Computed values

r2SCAN run on LiMnPO in Pmma, #51 finished: formation energy per atom = -1.3 eV atom⁻¹
PBEsol run on TiCo₂Al₅ in I4/mmm, #139 finished: formation energy per atom = -0.5 eV atom⁻¹
PBEsol run on NbNi₃ in P6₃/mmc, #194 finished: formation energy per atom = -0.3 eV atom⁻¹; vs measured: NbNi3 (Pmmn): formation enthalpy = -130 kJ/mol (give or take 0.049, by calorimetry)
optB86b-vdW run on PtTlSe in C2/m (remark: doubtful: it includes the strain energy of another functional's geometry) finished: formation energy per atom = -0.3 eV atom⁻¹
r2SCAN run on Sr2AuP in R3m finished: formation energy per atom = -1.0 eV atom⁻¹
r2SCAN run on KIrAu3C6N6 in P312 finished: formation energy per atom = 0.2 eV atom⁻¹
PBEsol run on Co₂B₃ in P6₃/mmc, #194 finished: formation energy per atom = -0.2 eV atom⁻¹
r2SCAN run on WPd₆Ga in P4/mmm, #123 finished: formation energy per atom = -0.2 eV atom⁻¹
r2SCAN run on UPdSn in P6₃/mmc, #194 finished: formation energy per atom = -0.6 eV atom⁻¹
r2SCAN run on Tl₄C₂Te₅Se in C2, #5 finished: formation energy per atom = 0.2 eV atom⁻¹
r2SCAN+D3(BJ) run on Tl₂Ga₂S₃Se in R3m, #160 finished: formation energy per atom = -0.5 eV atom⁻¹
HSE06 run on Ba₂MgS₃ in P3̄m1, #164 finished: formation energy per atom = -1.9 eV atom⁻¹
GAM run on Cu₆BiSn in P6̄m2, #187 finished: formation energy per atom = 0.0 eV atom⁻¹
PET-OMat-S (machine-learned potential) run on Cr₃Co in Pm3̄n, #223 finished: formation energy per atom = 0.1 eV atom⁻¹
PBEsol run on UPTe in P4/nmm, #129 finished: formation energy per atom = -0.6 eV atom⁻¹
LDA run on CGa4Cl6O in R3m finished: formation energy per atom = -0.9 eV atom⁻¹